First-principles data

PET-MAD-S 1.6 (machine-learned potential) gives ordered Ga$_{1.5}$Al$_{1.5}$N$_{2}$P (Cm, No. 8) (-2.4% biaxial strain in the (001) plane) a strain energy of 12.32 meV/atom and an average in-plane normal stress (+ tensile, − compressive) of -6.251 GPa. WC predicts that Ga$_{2}$InN$_{3}$ (gallium indium nitride) (R3, No. 146) (+0.8% uniaxial strain along [0001]) has a computed band-gap energy of 0.77 eV. r2SCAN+D3(BJ) gives AlB$_{3}$N$_{4}$ (C2/m, No. 12) a volume per atom of 9.7 Å³ per atom. DFT (PBEsol) predicts that FePtPd$_{2}$ intermetallic (Fm$\bar{3}$m, No. 225) (at 2 GPa) has a volume per atom of 14.2 Å³ per atom. PET-OMat-S (machine-learned potential) predicts that LiMgNdHg intermetallic (F$\bar{4}$3m, No. 216) (remark: not the ground state; without LO-TO splitting) has a maximum zone-center phonon frequency (no LO-TO splitting) of 245 cm^-1. GW (G0W0 from PBE) gives WSe$_{2}$ (tungsten selenide) (P6$_{3}$/mmc, No. 194) (on the lattice of WS2) a computed band-gap energy of 0.97 eV. Experimentally, unstrained WSe2 (P63/mmc) has a band gap of 1.23 eV. DFT (PBEsol) gives HgPbSTe (R3m) a density of 7.581 g/cm^3, an avg. NN distance r$_{NN}$ of 2.723 Å, an a of 4.797 Å, a c of 18.72 Å and an average distance from the Pb site to its 4 nearest neighbors of 2.849 Å. DFT (PBEsol) predicts that a 2D sheet of AlSe (aluminum selenide) has an ionization energy of 5.15 eV. DFT (PBEsol) gives TiMoSe$_{2}$Te$_{2}$ (P3m1, No. 156) (on the lattice of WMoSe2Te2) a density of states within about 0.2 eV of the Fermi energy of 0.373 states/eV per atom. DFT (PBE) gives La$_{2}$Au$_{4}$AgPb intermetallic (R$\bar{3}$m, No. 166) (-3% biaxial strain in the (10-10) plane, other dimensions held) an avg. NN distance r$_{NN}$ of 2.993 Å, a distance from silver to the closest atom in its first coordination shell of 2.929 Å and a distance from silver to the furthest atom in its first coordination sphere of 3.173 Å. DFT (PBEsol) predicts that Cr$_{5}$Se$_{8}$ (chromium selenide) (P$\bar{3}$m1, No. 164) (at 2 GPa) has a magnetization M of 1.01 μ_B/atom. CHGNet 0.3.0 (machine-learned potential) gives Hf$_{5}$ZrN$_{6}$ (hafnium zirconium nitride) (P$\bar{6}$2m, No. 189) (+1.5% uniaxial strain along [0001]) a strain energy of 1.915 meV/atom and a uniaxial stress (tension positive) of 3.519 GPa. DFT (PBE) gives Gd$_{2}$EuO$_{3}$ (gadolinium europium oxide) (Imm2, No. 44) (+3% uniaxial strain along [100]) a magnetization M of 0.00 μ_B/atom. RPBE predicts that a sheet of Ga2SeS (remark: doubtful) has an ionization energy of 5.95 eV. DFT (PBE) predicts that Mn$_{6}$TeSe$_{5}$ (R32, No. 155) has a maximum local spin moment of 4.038 μ_B. PET-OMat-S (machine-learned potential) gives ordered Co$_{2}$Hf$_{0.5}$Zr$_{0.5}$Si$_{2}$ (C2/m, No. 12) (-0.75% uniaxial strain along [001]) a strain energy of 0.535 meV/atom and a uniaxial stress (tension positive) of -1.632 GPa. r2SCAN+D3(BJ) gives InGaSe$_{3}$ (indium gallium selenide) (R32, No. 155) (remark: doubtful) a density of states within about 0.2 eV of the Fermi energy of 0.015 states/eV per atom. DFT (PBE) gives WZ AlAs a minimum optical phonon frequency ω$_{min}$ at the Γ point (imaginary modes negative) of 70.77 cm^-1 and an average electronic part of the relative permittivity of 9.477. Measurements on AlAs (phase not stated) find an electronic permittivity of 8.16 (printed as refractive index squared). rev-vdW-DF2 predicts that Pt$_{3}$TeSe$_{5}$ (P31m, No. 157) (-1.5% uniaxial strain along [11-20]) has a mean ε$_{trans}$ of 0.657 %. MS2 gives ordered AlP$_{0.875}$As$_{0.125}$ (Cm, No. 8) a CBM effective mass of 0.32 mₑ. PBE+U predicts that EuReBC (Pmmn, No. 59) has an enthalpy of formation of 0.08 eV/atom. LAK gives ordered Al$_{0.875}$Ga$_{0.125}$N (P3m1, No. 156) a computed E$_{g}$^dir of 4.504 eV. DFT (PBE) gives AgF$_{2}$H (R$\bar{3}$m, No. 166) (remark: doubtful; without LO-TO splitting) a maximum zone-center phonon frequency (no LO-TO splitting) of 1566 cm^-1. B3LYP predicts that MgFeF$_{4}$ (magnesium iron fluoride) (Cmmm, No. 65) (-0.75% uniaxial strain along [001]) has a maximum local spin moment of 3.732 μ_B. GLLB-SC gives ordered Sc$_{0.75}$Al$_{0.25}$N (P$\bar{4}$3m, No. 215) (-1.5% uniaxial strain along [110]) a CBM effective mass of 0.44 mₑ. PET-MAD-S 1.6 (machine-learned potential) gives ordered Si$_{0.5}$Ge$_{0.5}$O$_{2}$ (I4$_{1}$md, No. 109) (+2% uniaxial strain along [001]) (remark: without LO-TO splitting) a maximum zone-center phonon frequency (no LO-TO splitting) of 893 cm^-1. HSE06@PBE predicts that ferroelectric LiTaO$_{3}$ has a computed band-gap energy of 5.59 eV. In the lab, it shows a band gap of 4.7 eV. PET-OMAD-S (machine-learned potential) gives ordered Hf$_{0.5}$Ti$_{0.5}$CO$_{4}$ (I$\bar{4}$m2, No. 119) (at 1.5 GPa) a volume per atom of 8.7 Å³ per atom. DFT (PBE) gives ordered Mg$_{0.75}$Cd$_{0.125}$Zn$_{0.125}$O (P4/mmm, No. 123) (+2% uniaxial strain along [001], other dimensions held) a CBM effective mass of 0.26 mₑ. DFT-LDA gives AgGaOTe (R3m) (at 8 GPa) (remark: doubtful) a distance from silver to the closest atom in its first coordination shell of 2.837 Å and a distance from silver to the furthest atom in its first coordination sphere of 3.055 Å. GFN1-xTB (tight binding) gives Ga$_{2}$AlAs$_{3}$ (gallium aluminum arsenide) (I$\bar{4}$m2, No. 119) a bulk modulus B$_{0}$ of 59 GPa. DFT-LDA gives AgTaO3 (Pm-3m) (+4.5% biaxial strain in the (001) plane) a CBM effective mass of 0.32 mₑ.